Task: estimate the PBE result for trigonal GaIn2As3 (P3m1, No. 156).
Answer: shear modulus (Hill average) 28.21 GPa, Young's modulus (Hill average) 71.53 GPa, elastic constant C11 92.41 GPa, elastic constant C12 32.45 GPa, elastic constant C13 27.08 GPa and elastic constant C33 104.1 GPa

Q: What does MACE-MPA-0 (machine-learned potential) give for trigonal Co3Cd2MgO6 (P3m1, No. 156)?
A: The shear modulus (Hill average) is 25.40 GPa, the Young's modulus (Hill average) is 71.11 GPa, the elastic constant C11 is 161.0 GPa, the elastic constant C12 is 102.3 GPa, the elastic constant C13 is 90.64 GPa and the elastic constant C33 is 176.4 GPa.

Task: estimate the MACE-MPA-0+D3(BJ) (machine-learned potential) result for trigonal BeHg2MgS4 (P3m1, No. 156).
Answer: shear modulus (Hill average) 14.86 GPa, Young's modulus (Hill average) 41.22 GPa, elastic constant C11 74.07 GPa, elastic constant C12 45.80 GPa, elastic constant C13 50.61 GPa and elastic constant C33 123.0 GPa

Q: What does SevenNet-0 (machine-learned potential) give for tetragonal Co6NbTa (P4/mmm, No. 123)?
A: The shear modulus (Hill average) is 62.04 GPa, the Young's modulus (Hill average) is 170.5 GPa, the elastic constant C11 is 281.0 GPa, the elastic constant C12 is 199.0 GPa, the elastic constant C13 is 197.0 GPa and the elastic constant C33 is 279.5 GPa.

Task: estimate the PET-OMat-S (machine-learned potential) result for hexagonal Cr2WN3 (P-6m2, No. 187).
Answer: shear modulus (Hill average) 155.8 GPa, Young's modulus (Hill average) 379.4 GPa, elastic constant C11 462.2 GPa, elastic constant C12 85.87 GPa, elastic constant C13 68.52 GPa and elastic constant C33 667.5 GPa

Q: What does r2SCAN give for full-Heusler AlFe2Nb?
A: The shear modulus (Hill average) is 144.1 GPa, the Young's modulus (Hill average) is 357.4 GPa, the elastic constant C11 is 425.2 GPa, the elastic constant C12 is 131.4 GPa and the elastic constant C44 is 142.2 GPa.

Q: What does MACE-MPA-0 (machine-learned potential) give for trigonal YSc2N3 (P-3m1, No. 164)?
A: The shear modulus (Hill average) is 145.8 GPa, the Young's modulus (Hill average) is 347.2 GPa, the elastic constant C11 is 381.0 GPa, the elastic constant C12 is 91.44 GPa, the elastic constant C13 is 87.29 GPa and the elastic constant C33 is 390.9 GPa.

Q: What does MACE-MPA-0+D3(BJ) (machine-learned potential) give for rhombohedral SnHfZn2O6 (R3, No. 146)?
A: The shear modulus (Hill average) is 78.55 GPa, the Young's modulus (Hill average) is 199.7 GPa, the elastic constant C11 is 277.1 GPa, the elastic constant C12 is 111.5 GPa, the elastic constant C13 is 85.22 GPa and the elastic constant C33 is 210.0 GPa.

Task: estimate the MACE-MPA-0+D3(BJ) (machine-learned potential) result for monoclinic HfSiN2O (Cc, No. 9).
Answer: shear modulus (Hill average) 50.93 GPa, Young's modulus (Hill average) 128.1 GPa, Poisson's ratio (Hill average) 0.258, longitudinal speed of sound in a polycrystal 5.285 km/s, transverse speed of sound in a polycrystal 3.019 km/s and elastic Debye temperature 406.0 K

Q: What does r2SCAN give for cubic In3Li (Pm-3m, No. 221) (on the lattice of YIn3)?
A: The shear modulus (Hill average) is 8.27 GPa, the Young's modulus (Hill average) is 22.58 GPa, the elastic constant C11 is 45.00 GPa, the elastic constant C12 is 19.31 GPa, the elastic constant C44 is 6.11 GPa and the Poisson's ratio (Hill average) is 0.365.

Q: What does PET-OMAD-S (machine-learned potential) give for trigonal Ga3PAs2 (P3m1, No. 156)?
A: The shear modulus (Hill average) is 38.33 GPa, the Young's modulus (Hill average) is 96.91 GPa, the elastic constant C11 is 128.6 GPa, the elastic constant C12 is 43.54 GPa, the elastic constant C13 is 34.00 GPa and the elastic constant C33 is 135.8 GPa.

Task: estimate the MACE-MPA-0 (machine-learned potential) result for antiperovskite Co3ZnC.
Answer: shear modulus (Hill average) 91.66 GPa, Young's modulus (Hill average) 238.8 GPa, elastic constant C11 369.1 GPa, elastic constant C12 118.3 GPa, elastic constant C44 74.18 GPa and Poisson's ratio (Hill average) 0.303

Q: What does PET-OMAD-S (machine-learned potential) give for orthorhombic MoTa2 (Fmmm, No. 69)?
A: The shear modulus (Hill average) is 44.58 GPa, the Young's modulus (Hill average) is 124.4 GPa, the Poisson's ratio (Hill average) is 0.395, the longitudinal speed of sound in a polycrystal is 4.131 km/s, the transverse speed of sound in a polycrystal is 1.719 km/s and the elastic Debye temperature is 226.1 K.

Task: estimate the MACE-MPA-0 (machine-learned potential) result for monoclinic IrRuO4 (P21/c, No. 14).
Answer: shear modulus (Hill average) 118.6 GPa, Young's modulus (Hill average) 310.5 GPa, Poisson's ratio (Hill average) 0.309, longitudinal speed of sound in a polycrystal 6.619 km/s, transverse speed of sound in a polycrystal 3.482 km/s and elastic Debye temperature 536.2 K

Q: What does PBE give for cubic LiNa3Cl4 (P-43m, No. 215)?
A: The shear modulus (Hill average) is 4.11 GPa, the Young's modulus (Hill average) is 11.47 GPa, the elastic constant C11 is 21.21 GPa, the elastic constant C12 is 17.13 GPa and the elastic constant C44 is 6.53 GPa.

Q: What does GFN1-xTB (tight binding) give for monoclinic AlGa2As3 (Cc, No. 9)?
A: The shear modulus (Hill average) is 27.97 GPa, the Young's modulus (Hill average) is 72.39 GPa, the highest zone-centre vibration of the computed cell is 327.3 cm⁻¹ and the energy relative to the Imm2 order is -0.087 meV/atom.

Task: estimate the PBE result for trigonal Ag3BrI2 (P-3m1, No. 164).
Answer: shear modulus (Hill average) 9.54 GPa, Young's modulus (Hill average) 26.30 GPa, elastic constant C11 49.03 GPa, elastic constant C12 30.03 GPa and elastic constant C13 29.62 GPa

Task: estimate the PBE result for tetragonal Ga5InY2 (I4/mmm, No. 139).
Answer: shear modulus (Hill average) 31.98 GPa, Young's modulus (Hill average) 82.13 GPa, elastic constant C11 109.7 GPa, elastic constant C12 41.59 GPa, elastic constant C13 39.27 GPa and elastic constant C33 110.7 GPa

Q: What does PBE+D3(BJ) give for wurtzite InP (P63mc)?
A: The shear modulus (Hill average) is 30.92 GPa, the Young's modulus (Hill average) is 79.96 GPa, the elastic constant C11 is 109.1 GPa, the elastic constant C12 is 47.52 GPa and the elastic constant C13 is 34.74 GPa.
In the lab, InP (F-43m) shows a shear modulus of 34 GPa and a Young's modulus of 86 GPa.

Q: What does PET-OMat-S (machine-learned potential) give for rhombohedral Al2VBiO6 (R3, No. 146)?
A: The shear modulus (Hill average) is 75.65 GPa, the Young's modulus (Hill average) is 196.7 GPa, the elastic constant C11 is 316.0 GPa, the elastic constant C12 is 145.9 GPa, the elastic constant C13 is 80.57 GPa and the elastic constant C33 is 255.6 GPa.

Q: What does MACE-MPA-0 (machine-learned potential) give for L10 AgAu?
A: The shear modulus (Hill average) is 26.34 GPa, the Young's modulus (Hill average) is 72.82 GPa, the Poisson's ratio (Hill average) is 0.382, the longitudinal speed of sound in a polycrystal is 3.132 km/s, the transverse speed of sound in a polycrystal is 1.367 km/s and the elastic Debye temperature is 175.5 K.

Task: estimate the MACE-MPA-0 (machine-learned potential) result for monoclinic BiCu4LiO4 (C2, No. 5).
Answer: shear modulus (Hill average) 16.20 GPa and Young's modulus (Hill average) 43.85 GPa

Task: estimate the PET-OMat-S+D3(BJ) (machine-learned potential) result for rhombohedral In4Se3S (R3m, No. 160).
Answer: shear modulus (Hill average) 12.61 GPa, Young's modulus (Hill average) 32.42 GPa, elastic constant C11 63.28 GPa, elastic constant C12 18.61 GPa, elastic constant C13 11.56 GPa and elastic constant C33 32.01 GPa

Q: What does PET-OMAD-S (machine-learned potential) give for Pd (Fm-3m)?
A: The shear modulus (Hill average) is 32.35 GPa, the Young's modulus (Hill average) is 92.22 GPa, the elastic constant C11 is 219.9 GPa, the elastic constant C12 is 198.9 GPa and the elastic constant C44 is 65.62 GPa.
Measurements on Pd (Fm-3m) find a shear modulus of 46.1 GPa (fcc), a Young's modulus of 123 GPa (polycrystal, conventional grain size), a C11 of 234.1 GPa, a C12 of 173.5 GPa (single crystal) and a C44 of 71.7 GPa (at room temperature, on a single crystal).

Task: estimate the PET-OMat-S (machine-learned potential) result for cubic PdGaMn6N2 (Fm-3m, No. 225).
Answer: shear modulus (Hill average) 20.71 GPa, Young's modulus (Hill average) 58.16 GPa, elastic constant C11 128.6 GPa, elastic constant C12 87.51 GPa and elastic constant C44 20.81 GPa

Q: What does PET-OMAD-S (machine-learned potential) give for orthorhombic Ga2In2P3Sb (Amm2, No. 38)?
A: The shear modulus (Hill average) is 29.70 GPa, the Young's modulus (Hill average) is 76.81 GPa, the Poisson's ratio (Hill average) is 0.293, the Vickers hardness (empirical estimate) is 4.485 GPa, the longitudinal speed of sound in a polycrystal is 4.549 km/s and the transverse speed of sound in a polycrystal is 2.461 km/s.

Task: estimate the PET-MAD-S 1.6 (machine-learned potential) result for trigonal TiZrHfN3 (P3m1, No. 156).
Answer: shear modulus (Hill average) 140.2 GPa, Young's modulus (Hill average) 347.2 GPa, elastic constant C11 390.1 GPa, elastic constant C12 111.1 GPa, elastic constant C13 153.4 GPa and elastic constant C33 371.2 GPa

Q: What does PET-OMat-S (machine-learned potential) give for orthorhombic CoRhRuTa (Pmmm, No. 47)?
A: The shear modulus (Hill average) is 125.6 GPa, the Young's modulus (Hill average) is 321.8 GPa, the Poisson's ratio (Hill average) is 0.281, the longitudinal speed of sound in a polycrystal is 5.580 km/s, the transverse speed of sound in a polycrystal is 3.079 km/s and the elastic Debye temperature is 424.7 K.

Q: What does GFN1-xTB (tight binding) give for orthorhombic AlGaInP3 (C2221, No. 20)?
A: The shear modulus (Hill average) is 33.89 GPa, the Young's modulus (Hill average) is 87.89 GPa, the highest zone-centre vibration of the computed cell is 384.1 cm⁻¹ and the energy relative to the Imm2 order is -6.251 meV/atom.

Q: What does MEAM (force field) give for fcc cobalt?
A: The shear modulus (Hill average) is 88.48 GPa, the Young's modulus (Hill average) is 230.6 GPa, the energy relative to the hcp structure is 3.62 meV/atom, the Poisson's ratio (Hill average) is 0.303, the longitudinal speed of sound in a polycrystal is 5.946 km/s and the transverse speed of sound in a polycrystal is 3.162 km/s.
In the lab, it shows a Young's modulus of 199.7 GPa (β (fcc), 298 K) and a Poisson's ratio of 0.337 (β (fcc), 298 K). In the lab, Co (P63/mmc) shows a shear modulus of 76.5 GPa and a longitudinal speed of sound of 5.88 km/s (293 K). In the lab, Co (hcp, P63/mmc) shows a transverse speed of sound of 3037 m/s (polycrystal).

Task: estimate the MACE-MPA-0 (machine-learned potential) result for ThNi2 (Fd-3m).
Answer: shear modulus (Hill average) 19.81 GPa, Young's modulus (Hill average) 56.01 GPa, elastic constant C11 127.0 GPa, elastic constant C12 98.88 GPa, elastic constant C44 24.90 GPa and Poisson's ratio (Hill average) 0.414

Task: estimate the bond-order (force field) result for wurtzite GaAs (P63mc).
Answer: shear modulus (Hill average) 40.87 GPa, Young's modulus (Hill average) 103.8 GPa, elastic constant C11 132.2 GPa, elastic constant C12 50.07 GPa, elastic constant C13 43.27 GPa and elastic constant C33 139.1 GPa
In experiments on GaAs (phase not stated), the shear modulus is 46.6 GPa (isotropic average). In experiments on GaAs (zincblende, F-43m), the Young's modulus is 120 GPa.